Calculated properties

Crystal & Symmetry & Case & Functional & Remark & Magnetic moment [μB per atom] & experiment \\
\hline
CoCu & R-3m & +1.5% uniaxial strain along [11-20], other dimensions held & DFT-PBE & - & 0.8 & - \\
AuFe & R$\bar{3}$m, #166 & constrained to the NiFe lattice & SCAN & - & 1.3 & - \\
GdRu$_{3}$ & Pm$\bar{3}$m, #221 & - & DFT-PBEsol & - & 1.5 & - \\
HfTa$_{3}$Cr$_{2}$C$_{6}$ & C2, #5 & ferromagnetic (001) sheets with alternating magnetization & DFT-r2SCAN & - & 0.0 & - \\
Mn$_{2}$AuAl & Pmmm, #47 & - & DFT-r2SCAN & - & 1.8 & - \\
α-cobalt & P6$_{3}$/mmc, #194 & - & WC & - & 1.6 & saturation moment per atom 1.71 μB (hexagonal, low temperature) \\
Fe2Co3Mn3 & R-3m & - & DFT-PBEsol & - & 1.8 & - \\
Ba2FeAl2O6 & C2/m & - & PBE+U & - & 0.0 & - \\
Hf$_{3}$V$_{2}$Ga$_{3}$ & P6$_{3}$/mcm, #193 & - & DFT-PBE & - & 0.0 & - \\
Co$_{2}$PtPd$_{3}$Ni$_{6}$ & Pmm2, #25 & - & DFT-PBE & - & 0.8 & - \\
chromium tantalate (CrTaO$_{4}$) & I4$_{1}$md, #109 & biaxial ε$_{∥}$ = +2.4%, (110) plane & DFT-PBEsol & - & 0.5 & - \\
CaBeTiPb2 & P4/nmm, #129 & - & DFT-PBE & doubtful & 0.3 & - \\
Cd$_{2}$CrGe$_{2}$ & Imm2, #44 & constrained to the Hg$_{2}$CrGe$_{2}$ lattice & BLYP & - & 0.8 & - \\
Mn$_{6}$ZnSnC$_{2}$ & P4/mmm, #123 & - & DFT-PBEsol & - & 0.8 & MnSn0.166667Zn0.166667C0.333333 (alloy, Pm-3m): saturation moment per atom 0.192 μB (1.8 K, isothermal magnetization M(H)) \\
MoTiS$_{3}$Te & P3m1, #156 & - & r2SCAN+rVV10 & - & 0.1 & - \\
FeGeSi$_{3}$ & Pnma, #62 & - & DFT-PBE & - & 0.0 & - \\
NiAs-type chromium antimonide & - & biaxial ε$_{∥}$ = +2.4%, (10$\bar{1}$0) plane & DFT-PBEsol & - & 1.4 & - \\
manganese(II) selenide (MnSe) & R$\bar{3}$m, #166 & biaxial ε$_{∥}$ = +1%, (0001) plane & WC & - & 0.0 & - \\
BaCoAgIn$_{2}$ & I4mm, #107 & - & LAK & doubtful & 0.4 & - \\
η-Fe$_{5}$Si$_{3}$ & - & biaxial ε$_{∥}$ = +1%, (0001) plane & RPBE & - & 1.1 & unstrained Fe5Si3 (D8_8 (Mn5Si3 type), P63/mcm): saturation moment per atom 0.606 μB (0 K) \\
vanadyl molybdate (VMoO$_{5}$) & P4/n, #85 & - & DFT-r2SCAN & - & 0.0 & - \\
LiMn2Se4 & Fd-3m & - & DFT-PBE & - & 1.0 & - \\
WVS4 & P-6m2 & on the lattice of WMoS4 & DFT-r2SCAN & - & 0.2 & - \\
Sr9Mg2Gd2Si10 & C2/m & - & PBE+U & - & 0.7 & - \\